{"compound": "Ti5Ge3", "space_group": "P63/mcm", "system": "uniaxial strain ε = -1.5% along [0001]", "method": "SevenNet-0 (machine-learned potential)", "average volume per atom [A^3/atom]": 16.2, "lab value": "unstrained Ti5Ge3 (P63/mcm): volume 16.06 Å³/atom (diffraction)"}
{"compound": "ordered Zr0.5Ti0.5Si", "space_group": "Pmn21", "method": "PET-MAD-S 1.6 (machine-learned potential)", "average volume per atom [A^3/atom]": 16.3}
{"compound": "TaFeSr2O6", "space_group": "P4/mmm", "system": "uniaxial strain ε = -1.6% along [100]", "method": "PBEsol", "remark": "doubtful", "average volume per atom [A^3/atom]": 12.2, "lab value": "unstrained TaFeSr2O6 (P21/c): volume 12.57 Å³/atom (diffraction)"}
{"compound": "TiMo3C4", "space_group": "C2/m", "system": "-0.5% biaxial strain in the (001) plane", "method": "PET-OMAD-S (machine-learned potential)", "average volume per atom [A^3/atom]": 10.0}
{"compound": "TiZrLaKO6", "space_group": "I-4", "system": "+3% isotropic strain within the (001) plane", "method": "PBEsol", "average volume per atom [A^3/atom]": 13.2}
{"compound": "B2 FeCo", "method": "EAM (force field)", "average volume per atom [A^3/atom]": 11.4, "lab value": "volume 11.66 Å³/atom (diffraction)"}
{"compound": "ZrSi5N8", "space_group": "I-4", "system": "-0.75% biaxial strain in the (001) plane", "method": "LDA", "average volume per atom [A^3/atom]": 10.3}
{"compound": "half-Heusler NiLuSb", "method": "PBE", "average volume per atom [A^3/atom]": 20.6, "lab value": "volume 20.04 Å³/atom (diffraction)"}
{"compound": "C14 YMg2", "space_group": "P63/mmc", "method": "SevenNet-0 (machine-learned potential)", "average volume per atom [A^3/atom]": 26.0, "lab value": "volume 25.47 Å³/atom (diffraction)"}
{"compound": "CuRuNb2", "space_group": "P4/mmm", "method": "PET-OMat-S (machine-learned potential)", "average volume per atom [A^3/atom]": 15.7}
{"compound": "ordered PbS0.25Se0.25Te0.5", "space_group": "R3m", "method": "PET-OMAD-S (machine-learned potential)", "average volume per atom [A^3/atom]": 31.1}
{"compound": "CoCuNa4F8", "space_group": "I4/mcm", "method": "PBE+U", "average volume per atom [A^3/atom]": 13.7}
{"compound": "ordered Na0.5Li0.5NbO3", "space_group": "R3", "method": "PET-OMat-S (machine-learned potential)", "average volume per atom [A^3/atom]": 12.0}
{"compound": "ScBN2", "space_group": "P4/mmm", "method": "PBE", "average volume per atom [A^3/atom]": 9.4}
{"compound": "ordered W0.5Mo0.5N", "space_group": "P3m1", "method": "r2SCAN+D3(BJ)-ATM", "average volume per atom [A^3/atom]": 10.0}
{"compound": "ordered InGa0.5Al0.5O3", "space_group": "R3", "system": "-3% isotropic strain within the (0001) plane", "method": "SevenNet-0 (machine-learned potential)", "average volume per atom [A^3/atom]": 10.7}